First-principles data

Ga3AlAs4 [R3m] by GFN1-xTB (tight binding) -> atomic volume 23.4 Å3/atom
wurtzite CdS by MACE-MPA-0 (machine-learned potential) -> bulk modulus K 51 GPa [lab value: bulk modulus 59 GPa (hexagonal, 293 K, polycrystal average from single-crystal data)]
SrMnOsO4 [I4mm] by DFT (PBEsol) -> calculated band-gap energy 0.00 eV
PbBiInTe4 [I-4m2] by AM05 (remark: doubtful) -> density of states within about 0.2 eV of the Fermi energy 0.300 states/eV per atom
BaMn2As2 [I4/mmm], +0.5% isotropic strain within the (001) plane by DFT (PBEsol) (remark: doubtful) -> density of states within about 0.2 eV of the Fermi energy 0.190 states/eV per atom
Cs4SnPI3 [P-6m2] by DFT (PBE) -> E_form -1.05 eV/atom
B6AlSb7 [R3] by DFT (PBE) -> E_form 0.37 eV/atom
CuAu-ordered InGaP2 [P-4m2] by DFT (PBE) -> E_form -0.30 eV/atom
PbMnAs2 [R3m], P = 4 GPa by r2SCAN meta-GGA -> total magnetic moment per atom 1.01 μB per atom
ZnCdIn4Se8 [C2], +0.5% axial strain in the [001] direction by DFT (PBEsol) -> calculated lowest direct band-gap energy E_dir 0.864 eV
Cu5Co3 [Im-3m] by r2SCAN+rVV10 (remark: doubtful: it includes the strain energy of another functional's geometry) -> E_form 0.24 eV/atom
1T-NiTe2 [P-3m1], +1.5% biaxial strain in the (10-10) plane, other dimensions held by DFT-LDA (remark: without LO-TO splitting) -> ω_max(Γ) 221 cm⁻¹
Ca2FeAl2O6 [P1] by PBE+U -> cell parameter a 5.318 angstrom, unit-cell edge length b 5.520 angstrom, lattice parameter c 9.956 angstrom
Sn2S3Se, 2D sheet, uniaxial strain ε_xx = +6%, x ∥ shortest lattice vector by DFT-LDA -> calculated band-gap energy 0.92 eV
Ni2Cu [I4/mmm], -1% isotropic strain within the (001) plane by MEAM (force field) -> atomic volume 11.1 Å3/atom
HfTiO4 [P-4m2] by DFT (PBE) -> E_form -3.15 eV/atom [lab value: HfTiO4 (orthorhombic alpha-PbO2 type, disordered, Pbcn): formation enthalpy -2034 kJ/mol (powder, 298 K, oxide-melt solution calorimetry with tabulated oxide enthalpies)]
CoPd [Pm], +4.5% shear deformation between [001] and [010] by DFT (PBE) -> total magnetic moment per atom 1.07 μB per atom [lab value: unstrained CoPd (alloy, Fm-3m): saturation moment per atom 1.165 μB (magnetic induction)]
GeSiO4 [P21], +1% axial strain in the [100] direction by DFT (PBEsol) -> E_strained − E_unstrained 0.082 meV atom⁻¹, tension-positive uniaxial stress 0.467 GPa
Sc7InN8 [C2/m] by PET-OMAD-S (machine-learned potential) -> E_form -1.80 eV/atom
Ge3Si2C [Cm], +1.5% shear deformation between [001] and [010] by DFT (PBEsol) -> mean nearest-neighbour distance 2.119 angstrom, shortest C–neighbor distance in the first coordination shell 1.886 angstrom, longest C bond length in the first coordination shell 2.115 angstrom
Ge5Si3C2 [R3m], -1.5% isotropic strain within the (0001) plane by DFT (PBE) -> density of states within about 0.2 eV of the Fermi energy 0.142 states/eV per atom
TiMo3Co8 [P-4m2] by DFT (PBE) -> total magnetic moment per atom 0.34 μB per atom
CoAgCu2 [C2/m], (001)-plane biaxial strain: +3%, cell clamped out of plane by DFT (PBEsol) -> total magnetic moment per atom 0.41 μB per atom
MnBi [P63/mmc], +1.2% isotropic strain within the (0001) plane by DFT-LDA -> density of states within about 0.2 eV of the Fermi energy 0.620 states/eV per atom, Fermi velocity averaged over the Fermi surface 4.615 10⁵ m/s, spin polarization near the Fermi level -4.59 %, largest single-site spin moment (m_max) 3.272 μB [lab value: unstrained MnBi (P63/mmc): ordered moment 3.8 μB (powder, for Mn, 293 K, form factor extrapolated to H = 0, neutron diffraction)]
Al2ScTaO7 [Cmmm] by DFT (PBE) -> electron effective mass m* 0.49 m_0
Pd2GeSi [P21], -1.2% biaxial strain in the (001) plane by PET-OMat-S (machine-learned potential) -> atomic volume 15.7 Å3/atom
ZnSeO3 [Pbca] by PET-OMat-S (machine-learned potential) -> atomic volume 14.3 Å3/atom [lab value: volume 13.40 Å³/atom (diffraction)]
Ga5PAs4 [I-4], +0.75% isotropic strain within the (001) plane by WC -> atomic volume 22.7 Å3/atom
hexagonal Mn5Si3 by DFT (PBE) -> atomic volume 12.3 Å3/atom [lab value: volume 12.38 Å³/atom (diffraction)]
cristobalite-type BPO4 by GW (G₀W₀@PBEsol) -> calculated lowest direct band-gap energy E_dir 10.85 eV
ScCdInO4 [R3m], -1% biaxial strain in the (11-20) plane by DFT (PBE) -> electron effective mass m* 0.27 m_0
ZnSiN2 [P3m1], -1.2% biaxial strain in the (0001) plane by PET-OMat-S (machine-learned potential) -> minimum optical phonon frequency ω_min at the Γ point (imaginary modes negative) 156.5 cm⁻¹